First-principles data

formula	space group	theory	volume per atom [Å^3/atom]	experimental value
Zn₂Mn₃O₈	C2/m	r2SCAN+U	10.2	-
Na2LiGaAs2	Cmce	r²SCAN	20.5	volume = 20.82 Å³/atom (diffraction)
SrCrF4	I4/mcm	r2SCAN+U	14.7	volume = 14.64 Å³/atom (diffraction)
gadolinium tritelluride	Cmcm	r2SCAN+rVV10	30.3	-
MnSbS2Br	C2/m	r2SCAN+rVV10	22.8	volume = 23.38 Å³/atom (diffraction)
NaSr₂IO₆	P2₁/c	r²SCAN	13.6	-
Ag₂BeSnSe₄	I-42m	r2SCAN+rVV10	24.1	-
BaB₂S₆	Cmce	r²SCAN	21.5	-
CuAl₂Cr₃Se₈	R3m	r²SCAN	20.7	-
Ge₃TeSe₂	P3m1	r2SCAN+rVV10	24.2	-
Zn2SnGeN4	I-4	r²SCAN	12.4	-
Th₂N₂Te	I4/mmm	r²SCAN	22.2	volume = 21.81 Å³/atom (diffraction)
MgZnTe₂	P-4m2	r2SCAN+rVV10	30.7	-
HgCdTeS	R3m	r2SCAN+rVV10	29.7	-
MgIn2Te4	I-4	r2SCAN+rVV10	35.2	-
CaTi4O9	P4/n	r²SCAN	12.2	-
Ba₂CaGa₂As₄	C2/m	r2SCAN+rVV10	26.7	-
CaFe2O4-type BaHo₂O₄	-	r²SCAN	15.3	-
Mg₂SeS	I-42d	r²SCAN	24.4	-
CaGaO(BO₃)	Ccc2	r²SCAN	13.4	volume = 13.38 Å³/atom (diffraction)
Pr₆Pd₁₃Cd₄	Im-3m	r²SCAN	20.7	-
MnPdTe	F-43m	r²SCAN	21.0	-
SrYF₅	C2/c	r²SCAN	13.6	-
BaLaFe₂O₆	P4/mmm	r²SCAN	12.1	-